First-principles data

Compound  Space group  Case  Theory  Result  experimental value
triclinic ZrGe$_{2}$S$_{2}$O$_{4}$  P1  -  DFT (PBEsol)  calculated band gap 2.32 eV  -
trigonal Mo$_{2}$Ru$_{2}$CN$_{3}$  P3m1  -  PET-OMAD-S (machine-learned potential)  formation energy 0.10 eV per atom  -
orthorhombic Mg$_{3}$FeF$_{8}$  Cmmm  -  DFT (PBEsol)  volume 11.3 Å³ per atom  -
AuCuSn2  P-3m1  +3% uniaxial strain along [0001]  DFT (PBEsol)  lattice constant a 4.190 Å; lattice constant c 5.407 Å; density 10.06 g/cm³; mean distance to the nearest neighbour 2.708 Å; shortest distance from Sn to its first shell of neighbours 2.713 Å; longest distance from Sn to its first shell of neighbours 2.834 Å  unstrained AuCuSn2 (P-3m1): a = 4.26, c = 5.269 Å (single crystal, X-ray diffraction)
orthorhombic TiO$_{2}$  Pca2$_{1}$  at 6 GPa  DFT (r2SCAN)  volume 10.0 Å³ per atom  TiO2 (P42/mnm) at ambient pressure: volume = 10.38 Å³/atom (diffraction)
ScGa2Al2N5  C2/m  -  PET-OMat-S (machine-learned potential)  bulk modulus 218 GPa  -
tetragonal HfSnO$_{4}$  P$\bar{4}$m2  at 5 GPa  SevenNet-0 (machine-learned potential)  volume 11.3 Å³ per atom  -
pyrochlore Lu$_{2}$Ti$_{2}$O$_{7}$  Fd$\bar{3}$m  at 4 GPa  vdW-DF2  calculated smallest direct gap 2.706 eV  -